r2SCAN gives Ti3Tc2Al (Fd-3m) a ΔE_f of -0.3 eV/atom. r2SCAN gives the tetragonal KCaP(0 0 1) surface (No. 129) a surface energy γ of 0.3 J/m^2. r²SCAN+rVV10 predicts that gamma-C2S (No. 62) has a G-modulus of 53 GPa and a Young's modulus of elasticity of 136 GPa. Measurements on Ca2SiO4 (phase not stated) find a Young's modulus of 140 GPa. r2SCAN predicts that tetragonal PrPd2P2 (No. 139) has a G-modulus of 60 GPa and a Young's modulus of elasticity of 156 GPa. derived from the RPA on a second structure type (on r²SCAN's orbitals) predicts that β-cuprous iodide (No. 186) has a magnitude of the RPA total-energy difference relative to the rocksalt (B1) phase of 222 meV per atom. HSE06 predicts that tetragonal BaSe3 (barium triselenide) (No. 113) has a calculated band gap E_g of 1.9 eV. Experiment gives it a band gap of 1.6 eV (powder, optical absorption edge). r2SCAN predicts that Cr4AlGeC2 (P-6m2) has a ΔE_f of -0.1 eV/atom. r2SCAN gives the hexagonal NaCaP(20-21) surface (No. 189) a surface energy γ of 0.8 J/m^2. r²SCAN+rVV10 predicts that rhombohedral TlInSe2 (thallium indium selenide) (No. 166) has a volume of 27 Å³ per atom. As measured, TlInSe2 (I4/mcm) has a volume of 27.90 Å³/atom (diffraction). the RPA on the volume (on r²SCAN's orbitals) gives beta-CsBiS2 a V_0 (RPA) of 33.09 Å³ per atom. r2SCAN predicts that hexagonal Al (aluminium) (No. 191) has a total magnetic moment per atom of 0.0 μ_B/atom. AFQMC on cohesion (against r²SCAN) gives monoclinic KSbO2 (No. 15) an auxiliary-field quantum Monte Carlo correction to the cohesive energy of 0.02 eV/atom. r²SCAN+U predicts that triclinic LuWO4 (No. 2) has a compression modulus of 167 GPa. r2SCAN predicts that rhombohedral IrO3 (iridium(VI) oxide) (No. 167) has a volume of 11 Å³ per atom. r2SCAN gives ZnAlBS4 (I-4) a G-modulus of 36 GPa and a Young's modulus of elasticity of 93 GPa. PBEsol+DMFT at 600 K with a fixed double counting, paramagnetic predicts that orthorhombic Ni3Rh13 (No. 38) has a band gap of the paramagnetic state from DMFT of 0.0 eV, a DMFT mass enhancement of 1.40, a γ per formula unit (DMFT) of 82.6 mJ/(mol K²), a largest instantaneous local magnetic moment along one axis from DMFT of 1.33 μ_B and a maximum persistent local moment μ_loc (one Cartesian component, paramagnetic DMFT) of 0.20 μ_B. r2SCAN gives ZrGa2-type TiAl2 a ΔE_f of -0.5 eV/atom. r²SCAN+rVV10 predicts that tetragonal CaSnSe2 (No. 123) has a volume of 26 Å³ per atom. diffusion Monte Carlo on cohesion (with LDA's fixed nodes, against r²SCAN) predicts that paratellurite (tellurium(IV) oxide) has a change in cohesive energy on going from DFT to diffusion QMC of -0.20 eV/atom. r²SCAN+rVV10 gives the tetragonal B10F12(1 1 2) surface (No. 88) a surface energy γ of 0.1 J/m^2. r2SCAN gives monoclinic Ag2Au2In (No. 12) a total magnetic moment per atom of 0.0 μ_B/atom. AMSET (on r²SCAN's bands) gives cubic In4GeS4 (No. 205) a μ_e in the photovoltaic cell of 368.2 cm²/(V s) and a hole mobility (μ_h) of the cell's absorber of 21.9 cm²/(V s). r²SCAN+U gives trigonal Ca2MnF6 (No. 164) a ΔE_f of -3.8 eV/atom. r2SCAN predicts that orthorhombic TmNiAl2 (No. 63) has a ΔE_f of -0.7 eV/atom.